Simulation summary

rutile SnO2 in P42/mnm, (100) surface, 9.5 Å film by PBEsol → mean distance to the nearest neighbour 2.037 Å, distance between the film's outermost nuclei 9.297 Å, shortest distance between two atoms 2.010 Å
CaGa2Sb2 in #166 by PET-MAD-S 1.6 (machine-learned potential) → energy of formation -0.6 eV/atom
Ge4Se3S in #160 by GLLB-SC → hole mass (harmonic mean over directions) 0.108 m_e
HfZrTiN3 in #156, phosphorus on the nitrogen site (next to 3 Hf and 3 Zr), 16.7% P doping by LDA+SOC → density of states within about 0.4 eV of the Fermi level 0.362 states/eV per atom
Ni2Cu3 in #12, (001)-oriented surface, t_film = 5.3 Å by PBEsol → density of states within about 0.2 eV of the Fermi level 1.072 states/eV per atom, spin polarisation near the Fermi level -52.33 %, largest spin moment on one atom 0.354 μB
Ge3SiO8 in Cmmm, N substituting for O (site 3 of 3), 1 in 16 by SCAN → net spin moment of the cell 1 μB, largest spin moment on one atom 0.628 μB
Ca2NBr in #166 by PBE+D4 (remark: doubtful: it includes the strain energy of another functional's geometry) → energy of formation -1.6 eV/atom
LaAsI6 in #146 by rev-vdW-DF2 → mean electron mass 1.52 m_e
NbSnS4 in #164, tellurium on the sulfur site (next to 3 Nb), substitution level 1/16 by SevenNet-l3i5 (machine-learned potential) (remark: doubtful: it includes the strain energy of another functional's geometry) → substitution energy 0.5 eV
β-FeB in #62 by PBEsol → density of states within about 0.2 eV of the Fermi level 0.785 states/eV per atom, spin polarisation near the Fermi level -76.29 %, largest spin moment on one atom 1.177 μB; vs measured: ordered moment 1.1 μB (for Fe, 4 K, magnetisation)
Pb2CdS2Se in #164, (10-10)-oriented surface, t_film = 7.1 Å by PW91 → ionization energy 5.1 eV
Cd5S3Se2 in #160, (11-20)-oriented surface, t_film = 8.5 Å by revPBE+D3 → electron affinity 4.1 eV
MnCoNi2B2 in #42, (110)-oriented surface, t_film = 5.4 Å by PBEsol → density of states within about 0.2 eV of the Fermi level 0.741 states/eV per atom, spin polarisation near the Fermi level -1.35 %, largest spin moment on one atom 3.247 μB
C54 TiSi2, (001)-oriented surface, t_film = 10.6 Å by CHGNet 0.3.0 (machine-learned potential) → surface energy 1.0 J/m2
WMo in #123, (110)-oriented surface, t_film = 9.0 Å by PBE → calculated band gap 0.0 eV
zinc-blende SnGe, (110)-oriented surface, 4.3 Å layer with hydrogen surface passivation by PBE → surface energy relative to the bulk and H2 molecules 0.405 J/m²
SnSiO4 in #113 by PBEsol+D3 → calculated widest gap near the Fermi level 2.007 eV, calculated gap between filled and empty levels 2.007 eV
beta-Ga2Se3 in #9 by HSE06@PBE → calculated smallest direct gap 1.813 eV; vs measured: band gap 1.98 eV (β, 300 K, electrical)
Al6P2NAs3 in P31m by PBE → volume 20 Å³/atom
PtCuAl4 in #97, (100)-oriented surface, t_film = 6.1 Å by PBE (remark: doubtful) → density of states within about 0.2 eV of the Fermi level 0.520 states/eV per atom
TaMoN2 in Pmm2 by PET-OMAD-S (machine-learned potential) → shear modulus (Hill average) 170.1 GPa, Young's modulus (Hill average) 435.4 GPa, Poisson's ratio (Hill average) 0.280
Co8GeSi7 in #146 by GFN1-xTB (tight binding) → elastic constant C44 79.83 GPa
GeSiN2O in #8 by PBE → lattice constant a 5.674 Å, lattice constant b 9.167 Å, lattice constant c 5.034 Å, density 3.671 g/cm³, mean distance to the nearest neighbour 1.721 Å, β of the conventional cell 90.52 °
FeCo2Ni3 in #99, (110)-oriented surface, t_film = 5.2 Å by EAM (force field) → surface energy 1.9 J/m2
HfGeO4 in #13 by PBEsol → volume 12 Å³/atom; vs measured: HfGeO4 (I41/a): volume 10.34 Å³/atom (diffraction)
bcc Fe in Im-3m, (111) surface, 9.8 Å film by PW91 (remark: doubtful: it includes the strain energy of another functional's geometry) → surface energy 2.9 J/m2; vs measured: Fe (Im-3m): mean surface energy 1.95 J/m²
Sc4InN5 in #166, neutral scandium-site vacancy (site 2 of 2), cell size N_atoms = 30 by r2SCAN (remark: doubtful: the moment doesn't fit the electron count, so bands are partly filled on this k-mesh) → net spin moment of the cell 1.882 μB, largest spin moment on one atom 0.198 μB
RuNiSi4 in P4/mmm by PBE (remark: doubtful: it includes the strain energy of another functional's geometry) → energy of formation -0.3 eV/atom
Mo2S3Te in #11 by PBE+D3(BJ) → mean spacing of the layers 6.379 Å
Y2TeO6 in #148, (10-11)-oriented surface, t_film = 4.9 Å by HSE06@PBE → calculated band gap 4.7 eV
Li2InAlS4 in I-4, neutral Li vacancy (site 2 of 2), 32-atom cell by PBEsol → net spin moment of the cell 0.998 μB, largest spin moment on one atom 0.122 μB
HfTiO4 in #13 by PBEsol → mean distance from Hf to its 6 nearest neighbours 2.069 Å